We ran HSE06 on AuAlSiSe4 in I-4 and found that its cell volume per atom is 24 Å^3/atom.

We ran MACE-MPA-0 (machine-learned potential) on Pd2Bi in Cmc21 and found that its cell volume per atom is 19 Å^3/atom.

We ran HSE06 on the magnesium manganese oxide Mg3MnO4 in Cmmm and found that its cell volume per atom is 10 Å^3/atom.

We ran mBEEF on the tantalum iron silicide Ta2FeSi2 in P4/mbm (at 8 GPa) and found that its cell volume per atom is 13 Å^3/atom.

We ran MS2 on magnesium dicarbide in P4_2/mnm (+1.6% biaxial strain in the (001) plane) and found that its cell volume per atom is 13 Å^3/atom.

We ran r2SCAN on dilithium peroxide in F-43m and found that its cell volume per atom is 10 Å^3/atom. When LiO (P63/mmc) is measured, the volume is 8.37 Å³/atom (diffraction).

We ran r2SCAN on InGaPSb in P222_1 (+3% biaxial strain in the (001) plane) and found that its cell volume per atom is 28 Å^3/atom.

We ran PET-OMat-S (machine-learned potential) on Pt5Zn intermetallic in P4/mmm and found that its cell volume per atom is 15 Å^3/atom.

We ran r2SCAN on MnAu8Cu2 intermetallic in C2/m (+1.5% biaxial strain in the (100) plane) and found that its cell volume per atom is 16 Å^3/atom.

When lead ferrotantalate in P4/mmm (-2.4% biaxial strain in the (110) plane) is calculated with SevenNet-0 (machine-learned potential) (remark: not the ground state), the cell volume per atom is 13 Å^3/atom.

When the indium magnesium antimonide InMgSb in R3m is calculated with PBEsol, the cell volume per atom is 27 Å^3/atom.

We ran r2SCAN on Ag2Cu2Al intermetallic in Imm2 (-2% uniaxial strain along [100]) and found that its cell volume per atom is 14 Å^3/atom.